Calculated properties

formula & space group & case & experimental value & theory & result \\
\hline
fluorite-type tin dioxide & - & - & SnO2 (P42/mnm): volume 11.92 Å³/atom (diffraction) & rSCAN & volume per atom 10.7 Å3/atom \\
hexagonal Ba2MnS3 & P-6 & on the lattice of Ba2CuS3 & - & GGA-PBE & mean nearest-neighbour (NN) spacing 2.537 Å; average Mn-site bond length (3 nearest neighbors) 2.280 Å \\
defect chalcopyrite zinc gallium selenide & - & +3% biaxial strain in the (001) plane, other dimensions held & unstrained ZnGa2Se4 (defect chalcopyrite, I-4): band gap 2.2 eV (298 K, approximate) & LDA & calculated smallest direct gap 1.274 eV \\
Ge2Si3 & C2/m & +1.2% biaxial strain in the (001) plane & - & GFN1-xTB (tight binding) & hole conductivity effective mass (directional harmonic mean) 0.228 m₀; E_strain 2.591 meV per atom; average in-plane stress (tensile positive) 1.484 GPa \\